When Mo2TaCN2 in Cm is calculated with PET-OMat-S (machine-learned potential), the arithmetic mean of the Voigt and Reuss shear moduli is 217.3 GPa and the E_Hill is 539.4 GPa. When B2 MoW in Pm-3m (started as P4/mmm) is calculated with EAM (force field), the arithmetic mean of the Voigt and Reuss shear moduli is 137.4 GPa, the E_Hill is 356.9 GPa, the elastic stiffness c11 is 488.1 GPa, the elastic stiffness c12 is 199.1 GPa, the elastic stiffness c44 is 132.9 GPa and the ΔE relative to the CsCl-type structure is 0.00 meV per atom. When NaCl-type tin monotelluride is calculated with PET-OMAD-S (machine-learned potential), the arithmetic mean of the Voigt and Reuss shear moduli is 21.67 GPa, the E_Hill is 55.76 GPa, the elastic stiffness c11 is 123.2 GPa, the elastic stiffness c12 is 3.70 GPa, the elastic stiffness c44 is 9.21 GPa and the Poisson's ratio from the Hill-averaged bulk and shear moduli is 0.286. In experiments on it, the shear modulus is 19.7 GPa (ultrasonic pulse echo), the Young's modulus is 51.2 GPa (ultrasonic pulse echo), the C11 is 112.5 GPa (298 K), the C12 is 2.1 GPa (cubic, 293 K), the C44 is 9.69 GPa (298 K) and the Poisson's ratio is 0.3 (ultrasonic pulse echo). When Pd3Co3Mg2C2 in P-4m2 is calculated with MACE-MPA-0 (machine-learned potential), the arithmetic mean of the Voigt and Reuss shear moduli is 52.48 GPa, the E_Hill is 140.2 GPa, the elastic stiffness c11 is 241.8 GPa, the elastic stiffness c12 is 87.78 GPa, the elastic stiffness c13 is 96.51 GPa and the elastic stiffness c33 is 232.6 GPa. When BAl2N3 in P3m1 is calculated with MACE-MPA-0 (machine-learned potential), the arithmetic mean of the Voigt and Reuss shear moduli is 95.60 GPa, the E_Hill is 250.2 GPa, the elastic stiffness c11 is 338.2 GPa, the elastic stiffness c12 is 199.2 GPa, the elastic stiffness c13 is 89.98 GPa and the elastic stiffness c33 is 529.2 GPa. We ran PET-OMat-S (machine-learned potential) on WNbTaC3 in P-62c and found that its arithmetic mean of the Voigt and Reuss shear moduli is 138.8 GPa, its E_Hill is 358.4 GPa, its maximum zone-centre phonon frequency ω_max of the modelled cell is 776.5 1/cm and its energy relative to the ordered P-6 structure is 10.64 meV per atom. We ran SevenNet-l3i5 (machine-learned potential) on ZnIr2C2 in I4/mmm (remark: doubtful: it relaxed to a cell whose proportions differ from the given one's by over 8%) and found that its arithmetic mean of the Voigt and Reuss shear moduli is 30.18 GPa, its E_Hill is 86.06 GPa, its elastic stiffness c11 is 239.8 GPa, its elastic stiffness c12 is 183.7 GPa, its elastic stiffness c13 is 162.9 GPa and its elastic stiffness c33 is 238.9 GPa. We ran WC on rock-salt yttrium mononitride and found that its arithmetic mean of the Voigt and Reuss shear moduli is 132.3 GPa, its E_Hill is 317.0 GPa, its elastic stiffness c11 is 359.0 GPa, its elastic stiffness c12 is 82.89 GPa and its elastic stiffness c44 is 128.6 GPa. When MgZn2S3 in P3m1 is calculated with r²SCAN, the arithmetic mean of the Voigt and Reuss shear moduli is 29.21 GPa, the E_Hill is 77.14 GPa, the elastic stiffness c11 is 119.7 GPa, the elastic stiffness c12 is 50.69 GPa and the elastic stiffness c13 is 42.88 GPa. When PbFe2TiO6 in R3 is calculated with SevenNet-l3i5 (machine-learned potential), the arithmetic mean of the Voigt and Reuss shear moduli is 46.65 GPa, the E_Hill is 125.3 GPa, the elastic stiffness c11 is 233.4 GPa, the elastic stiffness c12 is 121.7 GPa, the elastic stiffness c13 is 80.09 GPa and the elastic stiffness c33 is 187.0 GPa. We ran PET-OMat-S (machine-learned potential) on Sn4GeSTe4 in R3m and found that its arithmetic mean of the Voigt and Reuss shear moduli is 11.69 GPa, its E_Hill is 30.81 GPa, its elastic stiffness c11 is 55.48 GPa, its elastic stiffness c12 is 21.64 GPa, its elastic stiffness c13 is 20.84 GPa and its elastic stiffness c33 is 29.76 GPa. When In2RuLi in Fm-3m is calculated with PET-MAD-S 1.6 (machine-learned potential), the arithmetic mean of the Voigt and Reuss shear moduli is 38.49 GPa, the E_Hill is 102.6 GPa, the elastic stiffness c11 is 124.9 GPa, the elastic stiffness c12 is 91.42 GPa, the elastic stiffness c44 is 66.51 GPa and the Poisson's ratio from the Hill-averaged bulk and shear moduli is 0.333. We ran MACE-MPA-0 (machine-learned potential) on Pb2ZrTiO6 in Pmm2 (remark: doubtful: it relaxed to a cell whose proportions differ from the given one's by over 8%) and found that its arithmetic mean of the Voigt and Reuss shear moduli is 24.03 GPa, its E_Hill is 64.02 GPa, its Poisson's ratio from the Hill-averaged bulk and shear moduli is 0.332, its isotropic aggregate VP is 3.614 km s⁻¹, its shear sound speed (polycrystalline) is 1.811 km s⁻¹ and its θD from the mean sound velocity is 246.8 K. Experimentally, PbZr0.5Ti0.5O3 (alloy) has a shear modulus of 30 GPa (ceramic, sample possibly porous). When SiSn in P63mc is calculated with PBEsol, the arithmetic mean of the Voigt and Reuss shear moduli is 38.44 GPa, the E_Hill is 95.66 GPa, the elastic stiffness c11 is 119.8 GPa, the elastic stiffness c12 is 38.64 GPa, the elastic stiffness c13 is 26.80 GPa and the elastic stiffness c33 is 137.3 GPa. When Al2NP in R3m is calculated with MACE-MPA-0+D3(BJ) (machine-learned potential), the arithmetic mean of the Voigt and Reuss shear moduli is 51.19 GPa, the E_Hill is 133.7 GPa, the elastic stiffness c11 is 172.3 GPa, the elastic stiffness c12 is 76.47 GPa, the elastic stiffness c13 is 71.48 GPa and the elastic stiffness c33 is 268.8 GPa. We ran r2SCAN+D3(BJ) on AlGaP2 in P-4m2 and found that its arithmetic mean of the Voigt and Reuss shear moduli is 53.76 GPa, its E_Hill is 135.2 GPa, its elastic stiffness c11 is 175.1 GPa, its elastic stiffness c12 is 35.98 GPa and its elastic stiffness c13 is 68.31 GPa. We ran PET-OMat-S (machine-learned potential) on AlInHf4C2 in P-6m2 and found that its arithmetic mean of the Voigt and Reuss shear moduli is 90.70 GPa, its E_Hill is 221.4 GPa, its elastic stiffness c11 is 265.9 GPa, its elastic stiffness c12 is 66.44 GPa, its elastic stiffness c13 is 70.10 GPa and its elastic stiffness c33 is 244.1 GPa. We ran PET-MAD-S 1.6 (machine-learned potential) on Al2GaAs3 in P3m1 (on the lattice of GaAl2P3) and found that its arithmetic mean of the Voigt and Reuss shear moduli is 41.07 GPa, its E_Hill is 109.7 GPa, its elastic stiffness c11 is 176.7 GPa, its elastic stiffness c12 is 83.17 GPa, its elastic stiffness c13 is 72.30 GPa and its elastic stiffness c33 is 187.8 GPa. When rhombohedral germanium monoselenide in R3m is calculated with MACE-MPA-0 (machine-learned potential), the arithmetic mean of the Voigt and Reuss shear moduli is 14.87 GPa, the E_Hill is 38.24 GPa, the elastic stiffness c11 is 80.97 GPa, the elastic stiffness c12 is 24.92 GPa, the elastic stiffness c13 is 23.57 GPa and the elastic stiffness c33 is 22.89 GPa. We ran rigid-ion Morse (force field) on ZrGeO4 (zirconium germanate) in I-4m2 (remark: doubtful: it relaxed to a cell whose proportions differ from the given one's by over 8%) and found that its arithmetic mean of the Voigt and Reuss shear moduli is 82.69 GPa, its E_Hill is 220.1 GPa, its elastic stiffness c11 is 437.2 GPa, its elastic stiffness c12 is 125.2 GPa, its elastic stiffness c13 is 143.6 GPa and its elastic stiffness c33 is 285.5 GPa. When ScAl3O6 in P-3m1 is calculated with MACE-MPA-0 (machine-learned potential), the arithmetic mean of the Voigt and Reuss shear moduli is 101.4 GPa, the E_Hill is 259.3 GPa, the elastic stiffness c11 is 323.2 GPa, the elastic stiffness c12 is 166.7 GPa, the elastic stiffness c13 is 122.1 GPa and the elastic stiffness c33 is 300.8 GPa. We ran PET-OMat-S (machine-learned potential) on CdAuPdPt in P2/m and found that its arithmetic mean of the Voigt and Reuss shear moduli is 38.58 GPa, its E_Hill is 106.2 GPa, its Poisson's ratio from the Hill-averaged bulk and shear moduli is 0.377, its isotropic aggregate VP is 3.622 km s⁻¹, its shear sound speed (polycrystalline) is 1.610 km s⁻¹ and its θD from the mean sound velocity is 210.2 K. When Ni2CoMn in Pmm2 is calculated with MEAM (force field), the arithmetic mean of the Voigt and Reuss shear moduli is 72.88 GPa and the E_Hill is 192.8 GPa. We ran LDA on 6H-SiC in P63mc (started as P63mc) and found that its arithmetic mean of the Voigt and Reuss shear moduli is 191.5 GPa, its E_Hill is 448.9 GPa, its elastic stiffness c11 is 508.1 GPa, its elastic stiffness c12 is 118.2 GPa and its elastic stiffness c13 is 59.48 GPa. Measurements on SiC (P63mc) find a shear modulus of 195 GPa (α (mainly 6H), ceramic, hot-pressed, Al-based sintering aid, ultrasonic wave speeds), a Young's modulus of 410 GPa (α (mainly 6H), ceramic, 99.3% dense, sintered with 3700 ppm B, minor graphite), a C11 of 502 GPa (6H, single crystal), a C12 of 92 GPa (6H, 70 to 300 K) and a C13 of 52 GPa (6-layer polytype, single crystal, 300 K).